First-principles data

With DFT (r2SCAN), we obtain for Cu₈ScIn₇Se₈S₈(0 2 1) surface (No. 5) an E_surf of 0.5 J/m^2.
In the lab, Ca19Ag8N7 (Fm-3m) shows a volume of 23.57 Å³/atom (diffraction). With DFT (r2SCAN), we obtain for Ca19Ag8N7 (Fm-3m) a mean atomic volume of 22 Å3/atom.